{"formula": "Zr4CuP", "sg": "P4/mcc, tetragonal", "case": "neutral antisite Zr on the Cu sublattice, 24-atom cell", "xc": "r2SCAN meta-GGA", "density of states within about 0.4 eV of the Fermi energy [states/eV per atom]": 0.789}
{"formula": "Ba2Au3Ga4Ge", "sg": "C222, orthorhombic", "case": "Cd on the Ga site (site 2 of 3), 1 in 12", "xc": "DFT (PBEsol)", "density of states within about 0.4 eV of the Fermi energy [states/eV per atom]": 0.492}
{"formula": "Sc8As3PTe3", "sg": "R-3m", "xc": "r2SCAN+SOC", "density of states within about 0.4 eV of the Fermi energy [states/eV per atom]": 0.540}
{"formula": "Sc7SnGeTe2", "sg": "Cm, monoclinic", "xc": "r2SCAN meta-GGA", "avg. distance from Ge to its 9 NNs [Å]": 2.897, "avg. distance from Sn to its 9 NNs [Å]": 3.011}
{"formula": "Y3ZnAl2", "sg": "P-3m1, trigonal", "xc": "DFT (PBEsol)", "C33 [GPa]": 160.1, "C44 [GPa]": 36.45, "νH": 0.253, "polycrystalline longitudinal sound velocity [km/s]": 5.099, "polycrystalline transverse sound velocity [km/s]": 2.933, "ΘD (elastic) [K]": 344.1}
{"formula": "Y2VAsO8", "sg": "I-4", "xc": "r2SCAN meta-GGA", "remark": "doubtful", "harmonic mean of the directional hole effective masses [m_e]": 2.580}
{"formula": "2H-MoTe2", "sg": "P63/mmc, hexagonal", "xc": "DD-RSH-CAM", "calculated max. energy gap near EF [eV]": 1.135, "calculated energy gap between occupied and unoccupied states [eV]": 1.135, "lab value": "band gap 1.0 eV (2H)"}
{"formula": "HfNb2V3N6", "sg": "P3m1", "case": "neutral Hf vacancy, 48-atom cell, from the pure elements", "xc": "DFT (PBEsol)", "defect formation enthalpy ΔHf [eV]": 1.7}
{"formula": "AuSnAs", "sg": "C2, monoclinic", "case": "(100) facet, 13.3 Å film", "xc": "HISS", "remark": "doubtful: it includes the strain energy of another functional's geometry", "γ_surf [J m⁻²]": 0.6}
{"formula": "Mo3S4Te2", "sg": "Cm, monoclinic", "xc": "r2SCAN+rVV10", "harmonic mean of the directional hole effective masses [m_e]": 0.965, "VRH shear modulus G [GPa]": 33.78, "aggregate Young's modulus Y (VRH) [GPa]": 82.65, "νH": 0.223}
{"formula": "Hf3Zr2SSe9", "sg": "Cm, monoclinic", "case": "atomically thin sheet, 1 layer", "xc": "HSE12", "calculated Eg [eV]": 1.5}
{"formula": "In4P3Sb", "sg": "P1, triclinic", "case": "Sn on the In site (site 1 of 8), 1 in 16", "xc": "DFT-LDA", "remark": "doubtful", "total magnetization of the cell [μB]": 0.000, "maximum local spin moment [μB]": 0.000}